Formula & Space group & Case & expt. & Functional & Calculated band gap [eV] \\
\hline
N & Immm, no. 71 & at p = 3 GPa & N2 (Pa-3): optical gap = 8.5 eV (film, 6 K, VUV absorption) & r2SCANh & 8.24 \\
ZrCl2 & Fmm2 & - & - & r2SCAN+D3(BJ) & 1.00 \\